First-principles data

Within DFT-r2SCAN, SnRuFeTi [F4̄3m] is found to have a bulk modulus B_0 of 177 GPa.

CrCeBaN₄ [P2₁/m] was studied in DFT-r2SCAN, where its calculated band gap E_g equals 1.37 eV.

AgGaTe2 [P21/c] was studied in r2SCAN+rVV10, where its ∂E_g/∂p equals 39.8 meV/GPa, its calculated slope of E_g versus the natural logarithm of volume equals -1.70 eV, its calculated direct-gap volume deformation potential a_V equals -2.55 eV and its B equals 42.6 GPa. In the lab, AgGaTe2 (I-42d) shows a bulk modulus of 41.21 GPa (powder).

C8H9F8N4NiSb [P4/nmm] was studied in r2SCAN+rVV10, where its shear modulus G equals 10.2 GPa, its Young's modulus of elasticity equals 28.5 GPa, its Poisson ratio (ν) equals 0.39, its crystallographic density D_x equals 2.68 g cm⁻³, its B equals 42.8 GPa and its elastic anisotropy (universal index) equals 13.

Within DFT-r2SCAN, InV₂ [I4/mmm] is found to have an unsigned quadrupole coupling constant (QCC) of In of 220 MHz and a highest In NQR frequency of 36.7 MHz.

Within r2SCAN+rVV10, SrPb2GeTe4 [P2/m] is found to have an electron effective mass at 2° from [101] of 0.12 m₀, an electron effective mass along the b axis of 0.22 m₀ and an electron effective mass at 2° from [101̄] of 0.25 m₀.

Within DFT-r2SCAN, Sc₅MgS₆ [C2/m] is found to have a mean Bader effective charge Q_B of Mg of 1.71 e, a mean Bader effective charge Q_B of Sc of 1.63 e and a mean Bader effective charge Q_B of S of -1.64 e.

Within r2SCAN+rVV10, BeGdCsS₃ [Cmcm] is found to have a net magnetic moment μ of 0.00 μB/atom.

Ba4GaIr2O10 [Cmc21] was studied in DFT-r2SCAN, where its 44 component of the elastic stiffness tensor in Voigt notation equals 55.2 GPa, its 55 component of the elastic stiffness tensor in Voigt notation equals 33.0 GPa and its 66 component of the elastic stiffness tensor in Voigt notation equals 39.4 GPa.

WPaRb₂O₆ [Fm3̄m] was studied in DFT-r2SCAN, where its abs. cross section per particle volume (small sphere in water, 400–700 nm) equals 2.9 μm²/μm³ and its abs. cross section per particle volume (small sphere in water, 700–1350 nm) equals 11 μm²/μm³.

PuLiNa₂Cl₆ [R3] was studied in DFT-HSE06, where its calculated band gap E_g equals 3.70 eV.

Within DFT-r2SCAN, CaSc2Au4In [R-3m] is found to have a Sc 3d electron count per atom (filled states) of 1.9, a mean energy of the filled scandium 3d states measured from the Fermi level of -2.34 eV, an Au 5d electron count per atom (filled states) of 9.7, a mean energy of the filled gold 5d states measured from the Fermi level of -5.01 eV, an In 5s electron count per atom (filled states) of 1.3 and a mean energy of the filled indium 5s states measured from the Fermi level of -6.05 eV.

CaCr2B6 [Immm] was studied in DFT-r2SCAN, where its shear modulus G equals 170 GPa, its Young's modulus of elasticity equals 391 GPa, its Poisson ratio (ν) equals 0.15, its crystallographic density D_x equals 4.16 g cm⁻³, its B equals 184 GPa and its elastic anisotropy (universal index) equals 0.28.

Within r2SCAN+rVV10, Au₂SeCl₂ [P1̄] is found to have a calculated band gap E_g of 0.26 eV.

Within r2SCAN+rVV10, Ca₂Cs₃H₇ [Cmmm] is found to have a density-of-states mass m_d* for holes of 1.1 m₀, a N_V (300 K) of 2.7e+19 cm^-3 and a splitting of the top two valence bands of 0.16 eV.

Within DFT-r2SCAN, copper [Im3̄m] is found to have an abs. cross section per particle volume (small sphere in water, 400–700 nm) of 27 μm²/μm³ and an abs. cross section per particle volume (small sphere in water, 700–1350 nm) of 1.3 μm²/μm³.

C₁₂H₁₀Cl₂NNaO₅ [P1̄] was studied in r2SCAN+rVV10, where its E_above_hull equals 269 meV/atom, its crystal binding energy relative to isolated atoms equals 4.92 eV atom⁻¹ and its crystallographic density D_x equals 1.77 g cm⁻³.

MoZr₂ [C2/m] was studied in DFT-r2SCAN, where its wavelength at the reflectance minimum equals 610 nm and its dip reflectance equals 52 %.

Sc₄SiTeSe₂ [P2/m] was studied in DFT-r2SCAN, where its 44 component of the elastic stiffness tensor in Voigt notation equals 60.9 GPa, its 55 component of the elastic stiffness tensor in Voigt notation equals 57.7 GPa, its 66 component of the elastic stiffness tensor in Voigt notation equals 51.5 GPa, its 15 component of the elastic stiffness tensor in Voigt notation equals -12.9 GPa, its 25 component of the elastic stiffness tensor in Voigt notation equals 15.2 GPa and its 35 component of the elastic stiffness tensor in Voigt notation equals 3.5 GPa.

Within DFT-r2SCAN, Co₄YbP₁₂ [Im3̄] is found to have a mean energy of the filled phosphorus 3p states measured from the Fermi level of -5.43 eV.

Within r2SCAN+rVV10, alpha-Hg2MoO4 [C2/c] is found to have a Hg 5d electron count per atom (filled states) of 9.9, a barycentre of the filled part of the Hg 5d band referenced to the valence band edge E_v of -5.58 eV, a Mo 4d electron count per atom (filled states) of 3.4, a barycentre of the filled part of the Mo 4d band referenced to the valence band edge E_v of -4.69 eV, an O 2p electron count per atom (filled states) of 4.9 and a barycentre of the filled part of the O 2p band referenced to the valence band edge E_v of -3.14 eV.

Within DFT-r2SCAN, Os₃Pa₂Si [R3̄m] is found to have an abs. cross section per particle volume (small sphere in water, 400–700 nm) of 9.1 μm²/μm³ and an abs. cross section per particle volume (small sphere in water, 700–1350 nm) of 2.9 μm²/μm³.

HgAl2O4 [I-4] was studied in r2SCAN shifted to the HSE06 gap, where its refractive index extrapolated to infinite wavelength equals 1.80, its high-frequency dielectric constant equals 3.23, its n at 589 nm equals 1.84, its double refraction at long wavelengths equals 0.050, its Δn at 589 nm equals 0.053 and its Abbe number (ν_d) equals 23.

Within DFT-r2SCAN, PdFeHf₂ [P4/mmm] is found to have a mean Bader effective charge Q_B of Hf of 1.36 e, a mean Bader effective charge Q_B of Fe of -1.26 e and a mean Bader effective charge Q_B of Pd of -1.47 e.

Within DFT-r2SCAN, Rh₂RuV₃ [Cmmm] is found to have a mean V Bader volume of 9.7 Å^3, a mean Ru Bader volume of 17.3 Å^3 and a mean Rh Bader volume of 17.4 Å^3.

NbAgRbBr₆ [P3̄1c] was studied in r2SCAN+rVV10, where its formation energy from the elements equals -1.08 eV atom⁻¹.

InFeF₆ [P3̄1c] was studied in r2SCAN+U, where its B/G equals 1.41, its compressional wave velocity equals 4.41 km/s, its shear wave velocity equals 2.66 km/s, its average sound velocity equals 2.94 km/s, its Debye temperature equals 371 K and its κ_ph,min equals 0.97 W/(m K).

ThRuHg [Cmcm] was studied in DFT-r2SCAN, where its formation energy from the elements equals -0.48 eV atom⁻¹.

Within r2SCAN+U, FeBa₃SbO₇ [I4mm] is found to have a mean Ba Bader volume of 22.9 Å^3, a mean Fe Bader volume of 8.1 Å^3, a mean Sb Bader volume of 8.8 Å^3 and a mean O Bader volume of 13.7 Å^3.

Within DFT-r2SCAN, PtZrSi₂ [Cmcm] is found to have a Zr 4d electron count per atom (filled states) of 3.2, a mean energy of the filled zirconium 4d states measured from the Fermi level of -2.69 eV, a Pt 5d electron count per atom (filled states) of 8.9, a mean energy of the filled platinum 5d states measured from the Fermi level of -5.20 eV, a Si 3p electron count per atom (filled states) of 2.9 and a mean energy of the filled silicon 3p states measured from the Fermi level of -4.89 eV.

Within r2SCAN+U, Cr₃B₇O₁₃I [F4̄3c] is found to have a DOS effective mass m_d* of the conduction band of 21 m₀, a conduction-band effective DOS at 300 K of 2.4e+21 cm^-3, a ΔE to next CB (same spin) of 0.00 eV, a hole effective mass m_h* of 3.9 m₀, a density-of-states mass m_d* for holes of 3.6 m₀ and a N_V (300 K) of 1.7e+20 cm^-3.

Within DFT-HSE06, Tl₂Na₂OBr₂ [I4/mmm] is found to have a calculated band gap E_g of 3.15 eV.